Q: What does r2SCAN+rVV10 with HSE06 band edges give for Li on Cd's site in Cd3ZnTe4 (space group P-43m) (in the growth that favours it most)?
A: The energy of formation for net charge +1 with the electron chemical potential at the VBM is 1.28 eV, the energy of formation for net charge 0 with the electron chemical potential at the VBM is 0.89 eV and the energy of formation for net charge -1 with the electron chemical potential at the VBM is 0.96 eV.

Task: estimate the r2SCAN+rVV10 result for La2SnBr8 (space group C2/m).
Answer: calculated E$_g$^dir 2.80 eV and calculated band gap with SOC 2.65 eV

Q: What does DFT-HSE06 give for As vacancy in GaAl2As3 (space group Cc) (site 4a at 0.37 0.42 0.12)?
A: The ε(+/3+) − E$_v$ is 0.26 eV, the E$_c$ − ε(+/3+) is 1.81 eV, the ε(0/+) − E$_v$ is 1.02 eV, the donor ionization energy (0/+) is 1.06 eV, the acceptor ionization energy (−/0) is 1.02 eV and the E$_c$ − ε(−/0) is 1.06 eV.

Task: estimate the r2SCAN with HSE06 band edges result for antisite F on the P sublattice in SrZnPF (space group P4/nmm, #129) (remark: further charges may be stable).
Answer: ZPL (e⁻ capture at q = +2) 1.21 eV, Franck-Condon shift d$_{FC}$ for capture of an electron by a center of charge +2 0.66 eV, average phonon energy ⟨ħω⟩ for electron trapping at a defect of charge +2 20 meV, lower bound on the electron–phonon coupling strength (Huang–Rhys S) for electron capture at defect charge +2 33.2, classical electron capture barrier for charge state +2 0.12 eV and peak emission energy E$_{em}$ for electron capture at charge +2 (if radiative) 0.55 eV

Q: What does r2SCAN+rVV10 with HSE06 band edges give for interstitial H in anorpiment (As2S3) (space group P-1)?
A: The ε(0/+) − E$_v$ is 1.39 eV, the donor ionization energy (0/+) is 1.25 eV, the acceptor ionization energy (−/0) is 1.61 eV and the E$_c$ − ε(−/0) is 1.03 eV.

Task: estimate the r2SCAN with HSE06 band edges result for Cd-site In in Cu$_2$CdGeTe$_2$S$_2$ (space group C2, #5) (growth conditions giving the lowest defect formation energy).
Answer: formation energy with the Fermi level at midgap 0.32 eV

Task: estimate the r2SCAN+rVV10 result for CdS(10-14) surface (space group R3m, #160) (terminated by S over Cd, from the bulk band edges).
Answer: ionization potential (IP) 6.0 eV
Measurements on CdS (P63mc) find an ionisation energy of 7.26 eV (photoemission).

Q: What does DD-RSH-CAM give for a H interstitial defect in ordered Mg$_{0.5}$Cd$_{0.5}$Se (space group R3m, #160)?
A: The ε(−/+) − E$_v$ is 2.11 eV and the E$_c$ − ε(−/+) is 0.91 eV.